r²SCAN run on ZnSn2 (I4/mcm), Ga substituting for Zn, 1 in 8 finished: energy of substitution = 0.07 eV
HSE run on ordered Cd0.4Zn0.6S0.6Se0.4(11-20) surface (R3m), 4.0 Å thick film finished: calculated VBM–CBM gap = 3.30 eV
GGA-PBEsol run on Ca2BiO4 (I41/amd), Sb substituting for Bi, 1 in 4 finished: density of states N(E) averaged over approximately E_F ± 0.4 eV = 0.246 states/eV per atom
WC run on BaAuBiSe3 (P21/m), (010) surface, 4.2 Å film (remark: doubtful: the cells may differ in a second way, such as a distortion that only some of them made, so their differences needn't come from the stated change) finished: calculated VBM–CBM gap = 1.52 eV
optB86b-vdW run on hexagonal WO3 (P6_3/mcm) (remark: doubtful: it includes the strain energy of another functional's geometry) finished: formation energy from the elements = -2.22 eV atom⁻¹ [experiment: WO3 (yellow, P21/c): formation enthalpy -200.8 kcal/mol (298 K)]
r²SCAN run on PdAs2O6(11-20) surface (P-31m), 9.8 Å thick film finished: E_surf = 0.90 J/m²
SevenNet-0 (machine-learned potential) run on NaBGeO4(100) surface (I-4), 9.6 Å thick film finished: E_surf = 1.26 J/m²
AM05 run on TiNb7(100) surface (I4/mmm), 11.5 Å thick film (remark: doubtful: it includes the strain energy of another functional's geometry) finished: E_surf = 2.35 J/m²
r²SCAN+rVV10 run on L12 MnNi3 (Pm-3m), Mo_Mn center, 1 of 8 replaced (remark: doubtful: it includes the strain energy of another functional's geometry) finished: energy of substitution = 0.86 eV
PET-MAD-S 1.6 (machine-learned potential) run on Mg5GaSn (P4/mmm), neutral Mg vacancy (14-fold site), 28-atom cell, from the pure elements finished: E_form = -0.30 eV
optB88-vdW run on WSTe (Pm) finished: V/N = 22.7 Å³ per atom
HSEsol run on Ti6GaC (R-3) finished: density of states N(E) averaged over approximately E_F ± 0.4 eV = 0.572 states/eV per atom
r²SCAN run on Ac3La (Pm-3m) finished: V/N = 43.7 Å³ per atom
r²SCAN run on ordered Rb1.5Na0.5MoO4 (P-3m1) finished: calculated maximum gap around the Fermi energy = 4.999 eV, calculated gap between the highest occupied and lowest unoccupied levels = 4.999 eV [experiment: optical gap 4.84 eV (UV-vis-NIR diffuse reflectance edge)]
r²SCAN+rVV10 run on Rb2KMnF6 (I4/m), O_F center (4-fold site), 1 of 18 replaced finished: energy of substitution = 2.16 eV
DFT-LDA run on Ga2AlP2As (P1), Va_Ga^{0} center (site 3 of 4), 24-atom supercell, elemental reference states (remark: doubtful) finished: E_form = 3.89 eV
MS-PBEl run on Ta4RhCo (P4/mcc), Fe_Co center, 1 of 4 replaced (remark: doubtful: it includes the strain energy of another functional's geometry) finished: energy of substitution = 0.42 eV
r²SCAN+SOC run on In2AlF6 (C2/m), O_F center (2-fold site), doped with 4.17% oxygen finished: density of states N(E) averaged over approximately E_F ± 0.4 eV = 0.022 states/eV per atom
r²SCAN run on Ta2V2CN3 (P3m1), neutral C interstitial, 32-atom cell finished: density of states N(E) averaged over approximately E_F ± 0.4 eV = 0.535 states/eV per atom
r²SCAN run on Si4CSn3 (Cm) (remark: doubtful) finished: density of states N(E) averaged over approximately E_F ± 0.4 eV = 0.277 states/eV per atom
GGA-PBEsol run on CaRu2C2 (I4/mmm), neutral Ca vacancy, 25-atom cell, from the pure elements finished: E_form = 2.94 eV
r²SCAN run on In8PAs6Sb (Cm), neutral As vacancy (site 4 of 6), 32-atom cell, from the pure elements (remark: doubtful) finished: E_form = 2.49 eV
HSE run on KZnP (P-6m2) finished: a-axis length = 4.082 angstrom, unit-cell edge length c = 5.156 angstrom, ρ = 3.023 g/cm^3, average nearest-neighbor distance ⟨d_NN⟩ = 2.736 angstrom, minimum interatomic distance = 2.357 angstrom
v2-sregTM run on SnSeTe (C2/m), (110) surface, 7.6 Å film finished: density of states N(E) averaged over approximately E_F ± 0.2 eV = 0.406 states/eV per atom
r²SCAN run on Ca5As3 (P63/mcm), Sr substituting for Ca (14-fold site), 1 in 20 finished: energy of substitution = 0.13 eV
PET-OMAD-S (machine-learned potential) run on ordered Ba0.2Ca0.8Te0.6Se0.4 (Cm) finished: bulk elastic modulus = 39 GPa
LDA+U run on PuI3 (Cmcm), sheet, 1 layer finished: magnetic moment = 1.25 μ_B/atom
GGA-PBEsol run on MnFeAl4 (P4/mmm), Cu substituting for Mn, 1 in 4 finished: a-axis length = 3.009 angstrom, unit-cell edge length c = 8.480 angstrom, average distance from the dopant site to its 8 nearest neighbors = 2.535 angstrom, ΔV_atom/V_atom = 0.557 %
r²SCAN-L run on WMo2CrN4 (P3m1) finished: density of states N(E) averaged over approximately E_F ± 0.4 eV = 0.510 states/eV per atom
r²SCAN run on Ti2W (P-3m1), Nb substituting for Ti, 1 in 36 finished: a-axis length = 4.491 angstrom, unit-cell edge length c = 2.803 angstrom, average distance from the dopant site to its 14 nearest neighbors = 2.957 angstrom, ΔV_atom/V_atom = 0.160 %
r²SCAN run on MgNi4O8 (R-3m), Se_O center (3-fold site), 1 of 16 replaced (remark: not the ground state) finished: M_tot per cell = 4 Bohr magnetons, largest on-site spin moment = 1.676 Bohr magnetons
HSE run on ZnIn2Se4 (P-42m), P_Se center, 1 of 16 replaced finished: calculated maximum gap around the Fermi energy = 1.440 eV, calculated gap between the highest occupied and lowest unoccupied levels = 1.440 eV, M_tot per cell = 1 Bohr magnetons, largest on-site spin moment = 0.367 Bohr magnetons [experiment: undoped ZnIn2Se4 (defect chalcopyrite, I-4): band gap 1.82 eV (photoelectric)]